| Formula | Space group | System | Method | Remark | Result | lab value |
|---|---|---|---|---|---|---|
| Cs2KInI6 | Fm-3m | +1.2% isotropic strain within the (001) plane | DFT-PBEsol | doubtful | hole effective mass (harmonic mean over directions) 1.137 mₑ | - |
| tetragonal SiS2 | I-42d | - | DFT (r2SCAN) | doubtful: it includes the strain energy of another functional's geometry | E − E(Ibam) 13.61 meV atom⁻¹ | - |
| FeNiB2 | Amm2 | - | DFT-PBEsol | - | mean atomic volume 7.8 Å³ per atom | - |
| YAlO3 | R-3 | - | GW (G₀W₀@PBE) | - | theoretical bandgap energy 6.74 eV | - |
| Zr5C3Si2 | R-3m | - | DFT (LDA) | - | lowest Γ-point phonon frequency excluding acoustic modes (imaginary reported as negative) 76.41 cm-1 | - |
| ScAgS2 | R3m | - | DFT (LDA) | - | hole effective mass (harmonic mean over directions) 0.410 mₑ | - |
| PbHfO2S | P4/mmm | at 3 GPa | DFT (r2SCAN) | doubtful | hole effective mass (harmonic mean over directions) 0.287 mₑ | - |
| In8TeSSe6 | Cm | - | PET-MAD-S 1.6+D3(BJ) (machine-learned potential) | - | mean atomic volume 29.6 Å³ per atom | - |
| ZrSi4Ge5 | R3m | - | DFT-PBE | doubtful | DOS near EF (about ±0.2 eV) 0.125 states/eV per atom | - |
| GeSi5N8 | R-3m | at 3 GPa | PBE+D3(BJ) | - | theoretical bandgap energy 2.44 eV | - |
| Al3As2Sb | I-4m2 | +1.5% strain along the [001] axis, no transverse cell relaxation | DFT (r2SCAN) | - | hole effective mass (harmonic mean over directions) 0.235 mₑ; strain energy 1.807 meV atom⁻¹; uniaxial stress (+ tensile, − compressive) 1.536 GPa | - |
| BaSrFeH6 | F-43m | - | GW (G₀W₀@PBE) | - | theoretical bandgap energy 2.10 eV | - |
| LaRu2P2 | I4/mmm | - | DFT-PBE | - | ρλ along the c-axis 8.718 10⁻¹⁶ Ω m² | - |
| SnSc2Se4 | - | sheet | r2SCAN+rVV10 | doubtful | EA 4.93 eV | - |
| PbTiO3 | R3m | - | hybrid DFT (HSE06) | - | theoretical bandgap energy 3.57 eV | - |
| hexagonal Mg2Ni | - | -1% isotropic strain within the (11-20) plane | DFT (r2SCAN) | - | DOS near EF (about ±0.4 eV) 0.457 states/eV per atom | - |
| LuYAl2O6 | P4/mmm | - | DFT-PBEsol | - | electron effective mass 0.45 mₑ | - |
| TaWMoNi | F-43m | - | MACE-MPA-0 (machine-learned potential) | - | lowest Γ-point phonon frequency excluding acoustic modes (imaginary reported as negative) 108.3 cm-1 | - |
| wurtzite GaP | - | - | TASK | - | electron effective mass 0.20 mₑ | GaP (F-43m): electron mass = 0.34 m_e (300 K, optical) |
| InSbSe2 | I4/mcm | - | PET-OMAD-S (machine-learned potential) | - | lowest Γ-point phonon frequency excluding acoustic modes (imaginary reported as negative) -37.48 cm-1 | - |
| HfZrSe4 | - | two-dimensional crystal, uniaxial strain εxx = +3%, x ∥ shortest lattice vector | hybrid DFT (HSE06) | - | E_vac − E_VBM 5.91 eV | - |
| Hf3Zr3N4O6 | Cm | uniaxial strain ε = +3% along [010] | DFT (r2SCAN) | doubtful | hole effective mass (harmonic mean over directions) 2.596 mₑ | - |
| Ga2AlN3 | Imm2 | - | SevenNet-l3i5 (machine-learned potential) | - | mean atomic volume 11.4 Å³ per atom | - |
| Ni2GeSi | Pmc21 | - | DFT-PBEsol | - | unit cell dimension a 3.387 Å; cell parameter along the b axis 5.640 Å; c-axis lattice parameter 5.223 Å; density ρ 7.258 g cm⁻³; average nearest-neighbor distance 2.292 Å; shortest Ge–neighbor distance in the first coordination shell 2.316 Å | - |
| SbNbO4 | P-1 | - | DFT-PBEsol | doubtful: it relaxed to a cell whose proportions differ from the given one's by over 8% | total (electronic + ionic) dielectric constant 37.0 | - |
| Na2Li2SeTe | P4mm | - | DFT-PBEsol | - | electron effective mass 0.26 mₑ | - |
| CuC5N3H4S | P21 | - | PBE+D3(BJ) | - | mean atomic volume 11.4 Å³ per atom | volume = 12.08 Å³/atom (293 K, diffraction) |
| HfZrTa2Te8 | P2/m | uniaxial strain ε = +2.4% along [010] | r2SCAN+D3(BJ) | - | maximum first-shell Hf–neighbour separation r_max 2.866 Å; mean ε_trans -0.526 % | - |
| AuAg3In | R3m | - | DFT (r2SCAN) | - | theoretical bandgap energy 0.00 eV | - |
| SnPb2Ge3 | I-4m2 | - | PET-OMat-S (machine-learned potential) | - | C44 29.06 GPa | - |
| Li3AgAuBr5 | Imm2 | - | PBE+D3(BJ) | - | density ρ 5.621 g cm⁻³; average nearest-neighbor distance 2.704 Å; unit cell dimension a 3.914 Å; cell parameter along the b axis 5.441 Å; c-axis lattice parameter 20.12 Å; average Br-site bond length (first coordination sphere) 2.723 Å | - |
| Sc2ZnSnO6 | P-6m2 | using the Sc2CdSnO6 cell parameters | DFT (r2SCAN) | - | theoretical bandgap energy 0.38 eV | - |